ScCo₄Sb₂ (P4₂/mnm), (100) surface plane, 10.9 Å film | DFT-HSE06 (remark: doubtful: it includes the strain energy of another functional's geometry) | surface energy γ 0.87 J/m²
ZrPdGe (Pnma) | MACE-MPA-0+D3(BJ) (machine-learned potential) | volume 16.8 Å³/atom
MgCd5S2Se4 (R3), Ga substituting for Cd (next to 1 S and 3 Se), 1 in 10 | DFT-PBEsol | ΔE_sub 0.89 eV
CuBiO₃ (Pnma), (100) surface plane, 9.9 Å film | MACE-MPA-0 (machine-learned potential) | surface energy γ 0.28 J/m²
TiNb2Ga4 (I4/mmm), Hf substituting for Ti, 1 in 4 | PET-OMat-S (machine-learned potential) | ΔE_sub -0.46 eV
OsBiSe (P2₁/c) | HISS | calculated direct band gap 1.898 eV
Cs₂InBr₃Cl₂ (Cm) | DFT-HSE06 | E_form -1.62 eV per atom
SrCuSn₂ (Cmcm) | PET-OMat-S (machine-learned potential) | E_form -0.44 eV per atom
UAsS (I4/mmm), (100) surface plane, 7.6 Å film | DFT-r2SCAN (remark: doubtful) | surface energy γ 0.93 J/m²
Fe₆Co₃PtNi₂ (P4/mmm) | DFT-PBEsol | DOS within ~0.4 eV of E_F 0.998 states/eV per atom | spin polarization near the Fermi level -52.97 % | highest spin moment of any atom 2.766 μ_B
Nb2Al3 (C2/m), (100) surface, 10.4 Å film | MS1 | DOS within ~0.2 eV of E_F 0.481 states/eV per atom
Hf₃Ti₃Mo₂N₈ (P2/m) | DFT-PBEsol | volume 10.3 Å³/atom
beta-tungsten monoboride, (100) surface plane, 6.3 Å film | SevenNet-0 (machine-learned potential) | surface energy γ 2.64 J/m²
NbCu₂ (P6/mmm), (112̄0) surface plane, 8.5 Å film | DFT-r2SCAN | calculated band-gap energy 0.00 eV
Ta₃NiS₆ (P6₃22), Mn_Ni defect, 1 in 4 | DFT-PBEsol (remark: doubtful: the run may have ended in a false, metastable or unconverged electronic or spin state) | net spin magnetic moment per cell 4.049 μ_B | highest spin moment of any atom 0.746 μ_B
zinc-blende cadmium selenide, In_Cd defect, 1 in 16 | DFT-HSE06 | calculated largest energy gap near the Fermi level 1.118 eV | highest spin moment of any atom 0.065 μ_B; vs lab value: undoped CdSe (sphalerite, F-43m): band gap 1.7 eV (300 K, direct)
Pb₃Hf₂TiO₉ (P3m1), Nb_Hf defect (site 1 of 2), 1 in 4 | DFT-PBEsol (remark: doubtful: the moment doesn't fit the electron count, so bands are partly filled on this k-mesh) | net spin magnetic moment per cell 0.500 μ_B | highest spin moment of any atom 0.222 μ_B
Ti₂Pd₂Ag (P4/mbm) | EAM (force field) | Hill-averaged shear modulus G_H 25.82 GPa | VRH Young's modulus 72.18 GPa | elastic constant C11 133.3 GPa | elastic constant C12 111.9 GPa | elastic constant C13 107.2 GPa | elastic constant C33 141.8 GPa
CuP₄ (P2₁/c), (010) surface plane, 4.8 Å film | WC | work function 4.82 eV
scandium(III) sulfide (Fddd), Sb_Sc defect (site 1 of 2), 1 in 16 | DFT-HSE06 | calculated largest energy gap near the Fermi level 1.667 eV | calculated occupied-unoccupied gap 1.667 eV; vs lab value: undoped Sc2S3 (Fddd): band gap 2.8 eV
Rb₂LiRhBr₆ (P3̄m1), (101̄0) surface plane, 18.9 Å film | r2SCAN+rVV10 | surface energy γ 0.20 J/m²
Sr₂InNbO₆ (P2₁/c) | MACE-MPA-0 (machine-learned potential) | volume 13.9 Å³/atom; vs lab value: volume 13.35 Å³/atom (diffraction)
Zn3Mo2O9 (P21/m), Ir substituting for Zn (site 2 of 3), 1 in 6 | DFT-r2SCAN | net spin magnetic moment per cell 1 μ_B
Pd3S2 (R32), (10-11) surface, 13.1 Å film | TM | DOS within ~0.2 eV of E_F 0.431 states/eV per atom